DFT results

r2SCAN meta-GGA predicts that an AlBeC$_2$Sc(201) slab (space group P2/m, no. 10) has a surface energy σ of 1.52 J/m2.

VASP (PBEsol) predicts that 10^17.65 cm⁻³ P-doped ZnTe from growth at 450 °C and anion share 0.35 (remark: an upper limit) has a decimal logarithm of the compensation charge density in cm⁻³ of 12.

the Wannier-Mott model (on r2SCAN's masses and permittivity) gives defect chalcopyrite CdGa$_2$Te$_4$ (remark: by the Wannier-Mott model) a theoretical exciton binding energy E$_b$ accounted for in the optical band gap of 0.02 eV.

GGA-PBE gives Pd3Tl (space group Pm-3m) a net spin moment of 0.00 μ_B/atom.

r2SCAN meta-GGA predicts that F$_6$Hg$_2$Pb (space group Immm, no. 71) has a net spin moment of 0.00 μ_B/atom.

r2SCAN+rVV10 predicts that a LuRu$_2$Si$_2$(001) slab (space group I4/mmm, no. 139) has an electron work function of 2.78 eV.

r2SCAN meta-GGA gives Al$_4$GaMo (space group P6$_3$22, no. 182) (no spin) a formation energy of -0.23 eV per atom.

r2SCAN+rVV10, against HSE06's band edges gives a H$_\text{i}$ center in Ba$_2$InSbTe$_5$ (space group Cmc2$_1$, no. 36) a defect donor level below the conduction band edge of 0.46 eV, an acceptor level position above E$_v$ of 0.72 eV and a deepest defect transition level, from the nearer of the VBM and CBM of 0.46 eV.

GGA-PBE predicts that gold deposited at 3 monolayers per second on the (100) surface of palladium held at 370 K and −2% strain has a total barrier for downward step crossing of 0.483 eV.

r2SCAN+rVV10 gives AgAlS$_2$ (space group P3m1, no. 156) an average volume per atom of 18.1 Å^3/atom. In the lab, it shows a volume of 18.14 Å³/atom (diffraction).

r2SCAN+rVV10 predicts that a Hf$_2$N$_2$Po(001) slab (space group Immm, no. 71) (another cut) (remark: may be polar) has a surface energy σ of 1.30 J/m2.

r2SCAN meta-GGA gives NiAs-type FeSb (space group P6$_3$/mmc, no. 194) a density of 7.99 g cm⁻³, a decomposition energy (negative if stable) of 90 meV atom⁻¹, an atomisation energy per atom of 3.52 eV per atom and a DOS at E$_F$ of 0.51 per eV per atom. In experiments on it, the density is 8.05 g/cm³ (hexagonal, X-ray diffraction).

GGA-PBE predicts that a rock-salt InTe(311) slab has an electron work function of 4.40 eV.

r2SCAN+rVV10 predicts that BO$_3$Tl (space group C2/c, no. 15) has a density of 8.09 g cm⁻³, a decomposition energy (negative if stable) of 69 meV atom⁻¹ and an atomisation energy per atom of 5.13 eV per atom.

r2SCAN+rVV10 gives BaHgPdSr (space group F-43m, no. 216) a theoretical bandgap energy of 0.00 eV.

r2SCAN+rVV10 gives InRuY$_2$ (space group P4/mmm, no. 123) a theoretical bandgap energy of 0.00 eV.

r2SCAN meta-GGA gives the (021) surface of PaSi (space group Cmcm) a surface energy σ of 1.61 J/m2.

r2SCAN meta-GGA gives a BaIrPaRh(001) slab (space group Pmmn, no. 59) a surface energy σ of 0.18 J/m2.

r2SCAN+rVV10 predicts that a F$_6$H$_3$Rh(10-11) slab (space group R-3, no. 148) (another cut) (remark: may be polar) has a surface energy σ of 0.82 J/m2.

Our DFT code (r2SCAN) gives 10^16 cm⁻³ Cd-doped GaAs from growth at 850 °C and anion share 0.45 a log10 p (cm^-3) of 16.01, a log₁₀ solid solubility (cm⁻³) of 19.72 and a supersaturation of the dopant of -1.20 eV.

r2SCAN meta-GGA predicts that LaO$_4$SbTh$_2$ (space group P4/mmm, no. 123) has a theoretical smallest valence-to-conduction band separation at the same k-point of 0.96 eV.

r2SCAN meta-GGA predicts that Cd$_3$Nb (space group Pm-3m, no. 221) has a density of 9.17 g cm⁻³, a decomposition energy (negative if stable) of 98 meV atom⁻¹, an atomisation energy per atom of 2.30 eV per atom and a DOS at E$_F$ of 0.41 per eV per atom.

VASP (PBEsol with hybrid band edges) predicts that 10^18 cm⁻³ Li-doped CuI from growth at 350 °C and anion share 1 has a log10 p (cm^-3) of 19.48 and an acceptor ionization energy E$_A$ of 0.150 eV.

HSE (33% exact exchange) defect energies in mass action gives zinc-doped GaP with a dopant concentration of 10^16.8 cm⁻³, annealed at 500 °C after growth at 850 °C, an anion share of 0.25 and a hydrogen partial pressure of 10^−2 bar a log10 p (cm^-3) of 16.78, a log₁₀ solid solubility (cm⁻³) of 18.93 and a supersaturation of the dopant of -0.905 eV.